We ran r2SCAN on CdZn<sub>3</sub>Te<sub>4</sub> in R3m, No. 160 (remark: without LO-TO splitting) and found that its maximum zone-center phonon frequency (no LO-TO splitting) is 192 1/cm. We ran PET-MAD-S 1.6 (machine-learned potential) on tetragonal silver gallium sulfide (uniaxially strained by +1.5% along [001]) (remark: without LO-TO splitting) and found that its maximum zone-center phonon frequency (no LO-TO splitting) is 343 1/cm. Measurements on unstrained AgGaS2 (I-42d) find a highest zone-centre phonon of 368 cm⁻¹ (a transverse E mode).